DFT results

yttrium disilicide [P6/mmm], ε = +3.6% along [1$\bar{1}$00], all other strain components zero / HSE / calculated energy gap 0.00 eV; vs observed: unstrained YSi2 (phase not stated): band gap 0 eV (metallic, no gap)
Ga3AlP4 [P-4m2], +0.75% biaxial strain in the (001) plane / HSE / calculated energy gap 2.19 eV
Sc$_2$SeTe [C2/m] / HSE / calculated energy gap 0.00 eV
ZnAlAsO [Pca2$_1$] / GGA-PBEsol / calculated energy gap 0.56 eV
CaH$_2$CdO$_2$Cl$_2$ [P3m1] / DD-RSH-CAM / calculated energy gap 6.71 eV
Li$_5$NBr$_2$ [Immm] / HSE / calculated energy gap 3.40 eV
rhombohedral LAO [R$\bar{3}$c], -0.8% strain applied along the [0001] axis / HISS / calculated energy gap 6.13 eV; vs observed: unstrained LaAlO3 (perovskite, R-3c): band gap 5.6 eV
RbNaTl$_2$BrCl$_3$ [Pm] / RS-DDH / calculated energy gap 5.34 eV
Ga4NP2As [P-4m2] / HSE / calculated energy gap 1.08 eV
YAlN$_2$ [P3m1], ε = +3% along [1$\bar{1}$00], all other strain components zero / HSE / calculated energy gap 2.79 eV
CuNiSb [P4/nmm] / HSEsol / calculated energy gap 0.00 eV
Cs2Mg2PAs [P4mm] / LDA (VWN) / calculated energy gap 1.17 eV
ScRbO2 [P63/mmc] / HSE / calculated energy gap 2.32 eV
Li2TlGaTe4 [I-4], -1% uniaxial strain along [001] / HSE / calculated energy gap 1.66 eV
Si$_3$GeSn$_2$ [I$\bar{4}$m2], (001)-plane biaxial strain: +3%, cell clamped out of plane / DFT-LDA / calculated energy gap 0.00 eV
MgGa$_2$SiN$_4$ [I$\bar{4}$2m], pressurized to 6 GPa / GGA-PBEsol / calculated energy gap 2.99 eV
Al4 Ga1 In1 N3 P3 [Cm, monoclinic] / HSE / calculated energy gap 1.06 eV
HfV$_2$O$_4$ [Imma] / MN12-SX / calculated energy gap 3.61 eV
BaSrCa$_2$Sb$_2$O [I4mm], (001)-plane biaxial strain: -3.6%, cell clamped out of plane / WC / calculated energy gap 0.39 eV
CuNbO$_3$ [R$\bar{3}$], using the CuVO$_3$ cell parameters / HSE / calculated energy gap 2.21 eV; vs observed: unstrained CuNbO3 (C2/m): band gap 1.89 eV (powder, diffuse reflectance)
NaMgP [P4/nmm] / HSE / calculated energy gap 2.49 eV
Mg$_3$ZnO$_4$ [P4/mmm] / r2SCAN+rVV10 / calculated energy gap 3.32 eV
CrRh$_3$ [Pm$\bar{3}$m] / SCAN / calculated energy gap 0.00 eV
Ta$_2$HfSi$_6$ [C222] / GGA-PBEsol / calculated energy gap 0.00 eV
AsNO [I2$_1$2$_1$2$_1$], using the PNO cell parameters / DFT-LDA / calculated energy gap 2.41 eV
AlSc2In [Pmmm], on the lattice of MgSc2In / HSE / calculated energy gap 0.00 eV
InGa$_3$P$_4$ [P$\bar{4}$3m], using the InGa$_3$As$_4$ cell parameters / evGW@r2SCAN / calculated energy gap 1.44 eV
MgAg$_2$SbS$_4$ [I$\bar{4}$2m] / r2SCAN+SOC / calculated energy gap 0.00 eV
Li$_2$BiSbSe$_4$ [P2/m] / evGW0@PBEsol / calculated energy gap 1.29 eV
MnInSn [I4mm] / WC / calculated energy gap 0.00 eV
In$_3$Ga$_2$Al$_2$As$_7$ [R3m] / PBE0 / calculated energy gap 1.39 eV
Cd$_5$OSe$_4$ [I$\bar{4}$m2] / HSE / calculated energy gap 1.20 eV